- Ba(PF6)2 (P-1): r²SCAN+rVV10 formation enthalpy -3.19 eV atom⁻¹
- CaMgPN3 (Cc): r²SCAN theoretical Eg 3.64 eV
- CdNpO4 (Cmmm): r²SCAN magnetic moment per atom 0.00 μB per atom
- Li7Co4O11 (P1): r²SCAN+U atomic volume 7.9 Å³ per atom
- double perovskite Sr2CuWO6: r²SCAN largest atom-resolved magnetic moment 0.69 μ_B [experimental value: ordered moment = 0.57 μB (for Cu, 3 K, high-flux neutron powder diffraction)]
- V5SiSb2 (I4/mcm): r²SCAN atomic volume 15.7 Å³ per atom
- CaScAu2Si2 (P-6m2): r²SCAN formation enthalpy -0.76 eV atom⁻¹
- CsCrF4 (Cmcm): r²SCAN+U theoretical Eg 3.20 eV
- tetragonal double perovskite Sr2CdWO6 (I4/m): r²SCANh theoretical Eg 4.45 eV
- CoIBr (I212121): PBE0 largest atom-resolved magnetic moment 2.59 μ_B, magnetic polarization J 0.00 T, energetic preference for ferromagnetism over the lowest-lying alternative ordering -26 meV per magnetic atom
- CeLu (R-3m): r²SCAN atomic volume 28.4 Å³ per atom
- Ce3Ga (Pm-3m): r²SCAN largest atom-resolved magnetic moment 1.12 μ_B, magnetic polarization J 0.45 T, Fermi-level spin polarization magnitude 57 %, energetic preference for ferromagnetism over the lowest-lying alternative ordering 37 meV per magnetic atom
- PbNiF8 (P-1): PBE atomic volume 15.2 Å³ per atom
- BaGeF4 (Aem2): r²SCAN+rVV10 D_calc 4.90 g/cm^3, cohesive energy 4.93 eV atom⁻¹
- NaLaSe2 (R-3m): HSE06 theoretical Eg 2.87 eV
- Bi7O6S2F5 (I4mm): r²SCAN+rVV10 formation enthalpy -1.69 eV atom⁻¹